DFT results

Ti2WPd3Ge3 (No. 38) by PET-OMAD-S (machine-learned potential) -> atomic volume 15.1 Å^3/atom
CuPSe (No. 31) by HSE06 -> atomic volume 17.9 Å^3/atom
LaPtGe (P63/mmc) by MACE-MPA-0 (machine-learned potential) -> atomic volume 23.5 Å^3/atom
HfZrTiTe6 (P3m1) by LDA -> atomic volume 26.3 Å^3/atom
TiNiAl4 (Amm2) by r²SCAN+rVV10 -> atomic volume 14.3 Å^3/atom
Mo3Cu (No. 10) by PET-OMat-S (machine-learned potential) -> atomic volume 15.0 Å^3/atom
TiMoN (No. 129) by BEEF-vdW -> atomic volume 12.0 Å^3/atom
BaSbO3 (R-3), -2.25% biaxial strain in the (11-20) plane by HISS+SOC -> atomic volume 14.6 Å^3/atom
Si3GeC6 (Cm), +1.5% biaxial strain in the (100) plane by r2SCAN -> atomic volume 10.4 Å^3/atom
CuCrSe2 (R3m), at 5 GPa by PBEsol -> atomic volume 17.4 Å^3/atom; vs experimental value: CuCrSe2 (R3m) at ambient pressure: volume = 18.89 Å³/atom (diffraction)
WTiC2 (No. 174) by PBEsol -> atomic volume 11.0 Å^3/atom
NiCu2Al3 (No. 65) by MACE-MPA-0 (machine-learned potential) -> atomic volume 12.7 Å^3/atom